DFT results

Task: estimate the B3LYP result for tungsten trioxide (WO3) (space group P-42_1m, #113) (-0.75% biaxial strain parallel to (001)).
Answer: calculated smallest direct gap 2.711 eV
Experimentally, unstrained WO3 (P21/c) has a smallest direct gap of 3.5 eV (direct optical gap, photoelectrochemical).

Task: estimate the MACE-MPA-0 (machine-learned potential) result for NiFe (space group Cmmm, #65).
Answer: volume 11 Å³/atom
Experimentally, NiFe (P4/mmm) has a volume of 11.49 Å³/atom (diffraction).